Computed values

When Cd3Zn3S5Te [P3m1] is calculated with HSE06 hybrid DFT, the calculated E$_{g}$ (direct) is 0.452 eV.
We ran r2SCAN+D3(BJ) on CuAu-ordered AlGaN$_{2}$ [No. 115] (+2% biaxial strain parallel to (001)) and found that its calculated E$_{g}$ (direct) is 3.352 eV.
We ran GW (G₀W₀@PBE) on ScGaN$_{2}$ [No. 156] and found that its calculated E$_{g}$ (direct) is 3.194 eV.
In experiments on unstrained NaRhO2 (R-3m), the band gap is 1.8 eV (298 K, UV-vis diffuse reflectance). We ran DFT-LDA on O3-NaRhO$_{2}$ (+1.5% biaxial strain parallel to (0001)) and found that its calculated E$_{g}$ (direct) is 1.332 eV.
When In$_{6}$S$_{2}$Se$_{3}$Te$_{4}$ [No. 8] is calculated with PBE+D3(BJ), the calculated E$_{g}$ (direct) is 0.312 eV.
We ran SCAN on HfSSe [P63mc] and found that its calculated E$_{g}$ (direct) is 1.808 eV.
In the lab, unstrained RuSi (P213) shows a band gap of 0.26 eV (electrical transport). When B20 RuSi (+1.5% biaxial strain parallel to (001)) is calculated with GW (G₀W₀@PBE) (remark: doubtful: the step to a band edge, which was taken from another method's bands, may not hold here), the calculated E$_{g}$ (direct) is 0.388 eV.
When Al$_{4}$P$_{2}$AsSb [No. 8] is calculated with HSEsol, the calculated E$_{g}$ (direct) is 1.496 eV.
When In3GaS6 [R3] (+1.5% biaxial strain in the (0001) plane) is calculated with HSEsol, the calculated E$_{g}$ (direct) is 1.320 eV.
We ran DFT (PBE) on BaSrF$_{4}$ [No. 31] (+1.2% [010]/[100] shear strain) and found that its calculated E$_{g}$ (direct) is 6.910 eV.
We ran vdW-DF-C09 on CaCdZnS$_{3}$ [No. 156] (-1% biaxial strain parallel to (0001)) and found that its calculated E$_{g}$ (direct) is 1.646 eV.
When wurtzite SiGe [P63mc] is calculated with GW (G₀W₀@PBE), the calculated E$_{g}$ (direct) is 1.089 eV.
When Na$_{3}$YBr$_{6}$ [No. 225] (under 2 GPa pressure) is calculated with DFT (PBEsol), the calculated E$_{g}$ (direct) is 3.095 eV.
We ran HSE06 hybrid DFT on BaPbTi2O6 [Pmm2] (on the lattice of BaPbZr2O6) and found that its calculated E$_{g}$ (direct) is 3.213 eV.
When HfSn$_{3}$S$_{2}$Se$_{6}$ [No. 156] (+1.6% biaxial strain parallel to (0001)) is calculated with GW (G₀W₀@PBEsol), the calculated E$_{g}$ (direct) is 1.467 eV.
As measured, BN (hexagonal (h-BN), P63/mmc) has a smallest direct gap of 6.45 eV (film, doped, 300 K, photocurrent excitation spectroscopy). When BN [P-6m2] (started as P-6m2) is calculated with HSE06 hybrid DFT, the calculated E$_{g}$ (direct) is 5.839 eV.
We ran DFT (PBE) on LaCuTi$_{2}$O$_{6}$ [No. 123] and found that its calculated E$_{g}$ (direct) is 1.366 eV.
When a nanosheet of GeSb$_{2}$Te$_{4}$ (+1% uniaxial strain along the shortest lattice vector) is calculated with RPBE, the calculated E$_{g}$ (direct) is 0.945 eV.
We ran DFT (PBE) on GeSi$_{4}$ [No. 166] (uniaxial strain ε = +1.5% along [1$\bar{1}$00]) and found that its calculated E$_{g}$ (direct) is 1.001 eV.
When Cd$_{3}$Zn$_{3}$STe$_{5}$ [No. 156] (lattice fixed to that of Hg$_{3}$Zn$_{3}$STe$_{5}$) is calculated with HSE06 hybrid DFT, the calculated E$_{g}$ (direct) is 1.283 eV.
In the lab, MgZn2O3 (alloy, P63mc) shows a band gap of 3.99 eV (film, optical transmission). When MgZn2O3 [P3m1] is calculated with DFT-LDA, the calculated E$_{g}$ (direct) is 1.182 eV.
We ran LAK on SbFeO$_{2}$F$_{2}$ [No. 15] and found that its calculated E$_{g}$ (direct) is 1.209 eV.
We ran PBE0 on Sc$_{3}$InAl$_{2}$N$_{6}$ [No. 99] (+1.6% (001) biaxial strain, out-of-plane dimension fixed) and found that its calculated E$_{g}$ (direct) is 2.283 eV.
We ran r2SCAN meta-GGA on PbZr$_{3}$O$_{4}$F$_{6}$ [No. 225] (under 8 GPa pressure) and found that its calculated E$_{g}$ (direct) is 3.914 eV.